Simulation summary

GGA-PBEsol run on Y4S [R-3m, no. 166] finished: DOS within ~0.2 eV of EF = 1.122 states/eV per atom
r²SCAN run on Ta2NbMoP4 [Pmm2] finished: DOS within ~0.2 eV of EF = 0.346 states/eV per atom
LDA run on bcc Ta, +2% uniaxial deformation along [001], cell otherwise fixed finished: DOS within ~0.2 eV of EF = 1.331 states/eV per atom, average Fermi velocity = 6.102 10⁵ m/s, strain energy per atom = 6.300 meV/atom, axial stress under uniaxial loading (tensile positive) = 5.721 GPa, Drude plasma energy ħω_p averaged over directions = 8.790 eV, in-plane Drude plasma frequency = 8.863 eV; vs lab value: unstrained Ta (Im-3m): plasma energy 7.2 eV (295 K, Drude fit), plasma energy 6.2 eV
HSE run on AlMoB4 [P6/mmm, no. 191], [1-100] axis strained uniaxially by -1.6% finished: DOS within ~0.2 eV of EF = 0.265 states/eV per atom, strain energy per atom = 3.575 meV/atom, axial stress under uniaxial loading (tensile positive) = -8.496 GPa
GGA-PBEsol run on VMnGa2 [F-43m] finished: DOS within ~0.2 eV of EF = 0.179 states/eV per atom, average Fermi velocity = 2.225 10⁵ m/s
HISS+SOC run on Hf4ON [Cmmm, no. 65], fixed Hf4CN cell finished: DOS within ~0.2 eV of EF = 0.310 states/eV per atom
HISS run on Sc3C2 [R-3m, no. 166] finished: DOS within ~0.2 eV of EF = 0.171 states/eV per atom
r2SCAN+D3(BJ)-ATM run on Rh4TiAl3 [P4/mmm, no. 123] finished: DOS within ~0.2 eV of EF = 0.493 states/eV per atom
HSE run on Al3Cu2Sr [P6/mmm, no. 191] finished: DOS within ~0.2 eV of EF = 0.256 states/eV per atom
GGA-PBEsol run on MnCuYGe2 [I-4m2, no. 119] finished: DOS within ~0.2 eV of EF = 0.527 states/eV per atom, spin polarization near the Fermi level = -26.09 %, Hill-averaged shear modulus GH = 56.25 GPa, aggregate Young's modulus Y (VRH) = 144.0 GPa, C11 = 173.5 GPa, C12 = 60.79 GPa
WC run on MoZrN [P4/nmm, no. 129] finished: DOS within ~0.2 eV of EF = 0.431 states/eV per atom
optB88-vdW run on InZn3O4 [I-42m, no. 121] finished: DOS within ~0.2 eV of EF = 0.145 states/eV per atom
HSE run on Ru5Ti2W [Fmm2, no. 42], fixed WMo2Ru5 cell finished: DOS within ~0.2 eV of EF = 0.766 states/eV per atom
SCAN+rVV10 run on NbTaSiC3 [P3m1, no. 156], fixed TaCrSiC3 cell finished: DOS within ~0.2 eV of EF = 0.391 states/eV per atom
HSE run on V4NbZr [F-43m, no. 216], [111] axis strained uniaxially by -0.5% finished: DOS within ~0.2 eV of EF = 1.439 states/eV per atom, strain energy per atom = -0.121 meV/atom, axial stress under uniaxial loading (tensile positive) = 0.510 GPa
HSE run on Tl4GeSb2Te [I-42m, no. 121] finished: DOS within ~0.2 eV of EF = 0.030 states/eV per atom
GGA-PBEsol run on ZnPtHfSc [P4mm, no. 99] (remark: doubtful) finished: DOS within ~0.2 eV of EF = 0.522 states/eV per atom, average Fermi velocity = 3.819 10⁵ m/s
optB86b-vdW run on In3AuCo [P3m1, no. 156] finished: DOS within ~0.2 eV of EF = 0.363 states/eV per atom
GGA-PBEsol run on In2CuAgNi2 [P3m1, no. 156], (11-20)-plane biaxial strain: -2% finished: DOS within ~0.2 eV of EF = 0.466 states/eV per atom, mean in-plane stress σ∥ (positive = tensile) = -4.399 GPa
GGA-PBEsol run on Ga2Al3ZnCa3 [P-62m, no. 189], fixed Ca3ZnAl3Sn2 cell finished: DOS within ~0.2 eV of EF = 0.478 states/eV per atom
r²SCAN run on In2Hg2Sr [I4/mmm, no. 139] finished: DOS within ~0.2 eV of EF = 0.356 states/eV per atom
vdW-DF2 run on BiNi2LaC [Cmcm, no. 63] finished: DOS within ~0.2 eV of EF = 0.800 states/eV per atom
HISS run on Au3Ag2In [P-6m2] finished: DOS within ~0.2 eV of EF = 0.215 states/eV per atom
GGA-PBEsol run on Ni2FeTe4 [C2/m, no. 12], pressure: 2.5 GPa (remark: doubtful: the average over energy may be far from the value at the Fermi level itself, and can even change the other way) finished: DOS within ~0.2 eV of EF = 0.798 states/eV per atom